With LDA, we obtain for Mg5Zn (P-62m) a volume of 20 Å³/atom.

With PBEsol, we obtain for W2GeSi (Fm-3m) a volume of 14 Å³/atom.

With MACE-MPA-0 (machine-learned potential), we obtain for zirconium digermanide (ZrGe2) (Fddd) a volume of 18 Å³/atom. As measured, ZrGe2 (Cmcm) has a volume of 17.78 Å³/atom (diffraction).

With PBEsol, we obtain for MgBi2ZrO6 (R-3) a volume of 14 Å³/atom.

With LDA, we obtain for Ge3La2S6 (R3m) a volume of 22 Å³/atom.

With HISS, we obtain for B2Al2N3As (Cmm2) a volume of 10 Å³/atom.

Calculations on Ca5Cd (P4/mmm) with HSE06 yield a volume of 39 Å³/atom.

With rMS-RPBEl, we obtain for Nb5Ir (P2/m) a volume of 17 Å³/atom.

Calculations on Sn2HfSiO6 (R3) (-3% biaxial strain in the (0001) plane) with r²SCAN+rVV10 yield a volume of 15 Å³/atom.

Calculations on Pb5Te3SSe (Cm) with r2SCAN yield a volume of 32 Å³/atom.

With r2SCAN, we obtain for HfGeN2O (I4mm) a volume of 15 Å³/atom.

With r2SCAN, we obtain for ordered BeSe0.5Te0.5 (I-42d) (+1.5% biaxial strain in the (100) plane) a volume of 20 Å³/atom.

Calculations on YWN3 (Pmc21) with r2SCAN yield a volume of 13 Å³/atom.

With r2SCAN, we obtain for indium (In) (I4/mmm) (-1.5% biaxial strain in the (100) plane) a volume of 26 Å³/atom. In experiments on unstrained In (I4/mmm), the volume is 25.49 Å³/atom (diffraction).

Calculations on Ag2HgGeS4 (I-42m) (-3% biaxial strain in the (001) plane) with r2SCAN yield a volume of 23 Å³/atom.

Calculations on Sr3Cu2O5 (Immm) with r2SCAN yield a volume of 14 Å³/atom.

Calculations on aluminum orthovanadate (AlVO4) (F-43m) with PBEsol yield a volume of 21 Å³/atom.

Calculations on BaSrGe4P4 (P2/m) with LDA yield a volume of 22 Å³/atom.

Calculations on CdZn3S3Te (Cm) (+1.5% uniaxial strain along [100]) with Stillinger-Weber (force field) yield a volume of 23 Å³/atom.

Calculations on ordered KSe0.5S0.5 (P6_3mc) (+3% biaxial strain in the (0001) plane) with PBEsol yield a volume of 32 Å³/atom.

With N12, we obtain for Rb2LiAsF6 (Fm-3m) a volume of 15 Å³/atom.

Calculations on Cs2LiInCl6 (Fm-3m) (at 1 GPa) with HSE06 yield a volume of 27 Å³/atom. Measurements on Cs2LiInCl6 (R-3m) at ambient pressure find a volume of 28.02 Å³/atom (diffraction).

Calculations on ordered MgSb0.5As1.5 (C2) with optB86b-vdW yield a volume of 25 Å³/atom.

With SevenNet-l3i5 (machine-learned potential), we obtain for NbCr2C2 (R-3m) (+1.5% uniaxial strain along [1-100]) a volume of 11 Å³/atom.

Calculations on NbTe (P-6m2) with PBEsol yield a volume of 21 Å³/atom.

With r2SCAN, we obtain for Tl2GeClBr3 (Immm) a volume of 33 Å³/atom.

Calculations on In2Al2NP3 (Amm2) (-4.5% biaxial strain in the (001) plane) with HSE06 yield a volume of 19 Å³/atom.

With PBEsol, we obtain for MoNi2 (Cmcm) a volume of 12 Å³/atom.

With WC, we obtain for GaSbO4 (F-43m) a volume of 26 Å³/atom.

Calculations on Ta2Nb3CN4 (P-6m2) with PBEsol yield a volume of 11 Å³/atom.

Calculations on NbRu3Al2 (Cmmm) with PET-OMat-S (machine-learned potential) yield a volume of 14 Å³/atom.

With r²SCAN+rVV10, we obtain for AcHgO6I (P312) (+2% biaxial strain in the (10-10) plane) a volume of 16 Å³/atom.